DFT results

tetragonal Ni5Au3 (No. 119), moments aligned ferromagnetically / PBEsol / average volume per atom 12.9 Å3/atom
tetragonal CrTa7 (No. 139) / r2SCAN-L / average volume per atom 17.4 Å3/atom
monoclinic C10H4F3NO2S (No. 14), pressurized to 4 GPa / HSE06+D3(BJ) / average volume per atom 9.3 Å3/atom; vs experiment: C10H4F3NO2S (P21/c) at ambient pressure: volume = 11.35 Å³/atom (120 K, diffraction)
NiAs-type aluminum arsenide (No. 194), +1% equibiaxial strain in (0001) / LDA / average volume per atom 18.0 Å3/atom; vs experiment: unstrained AlAs (F-43m): volume = 22.67 Å³/atom (diffraction)
orthorhombic CN6O (No. 62) / PET-MAD-S 1.6+D3(BJ) (machine-learned potential) / average volume per atom 13.3 Å3/atom; vs experiment: volume = 13.58 Å³/atom (150 K, diffraction)
LaZnSi2 (P21/m), +1.5% uniaxial strain along [100] / r²SCAN / average volume per atom 20.1 Å3/atom
hexagonal SnCN2 (No. 194) / PBEsol / average volume per atom 16.1 Å3/atom
3R-NbS2 (R3m) / r2SCAN+D3(BJ) / average volume per atom 19.4 Å3/atom
rhombohedral AlFe4Hf3 (No. 166) / HSE06 / average volume per atom 14.3 Å3/atom
rhombohedral TaZr4C3N2 (No. 166) / SG4 / average volume per atom 12.0 Å3/atom
tetragonal Pd9Mn7 (No. 139) / PBEsol (remark: not the ground state) / average volume per atom 14.4 Å3/atom
rhombohedral Mg3Cd4S6Se (No. 160) / PET-MAD-S 1.6 (machine-learned potential) / average volume per atom 24.7 Å3/atom
Be2CuInTe4 (I-42m) / r²SCAN / average volume per atom 26.4 Å3/atom
orthorhombic Zn4FeMn (No. 71) / MACE-MPA-0 (machine-learned potential) / average volume per atom 13.8 Å3/atom
monoclinic AlIn5Sb6 (No. 6) / r²SCAN / average volume per atom 34.2 Å3/atom
orthorhombic CoNb (No. 62) / r²SCAN / average volume per atom 13.9 Å3/atom
tetragonal CuPd5P (No. 123) / PBEsol / average volume per atom 14.2 Å3/atom
orthorhombic Cu4RbFr3 (No. 47), +1% equibiaxial strain in (001) / r2SCAN+rVV10+SOC / average volume per atom 37.8 Å3/atom
tetragonal ZrCa2S2Se2 (No. 139), pressurized to 3 GPa / PBEsol / average volume per atom 24.0 Å3/atom
LaCuInGa2 (Imm2) / r²SCAN / average volume per atom 20.7 Å3/atom
tetragonal In5AgCu3 (No. 119) / PET-OMat-S (machine-learned potential) / average volume per atom 20.9 Å3/atom
monoclinic SnCdSTe (No. 8) / OFR2 / average volume per atom 25.4 Å3/atom
rhombohedral Ga2SeTe2 (No. 166) / LDA / average volume per atom 23.5 Å3/atom
trigonal CrTaTi4C4 (No. 156) / HSE06 (remark: doubtful) / average volume per atom 12.0 Å3/atom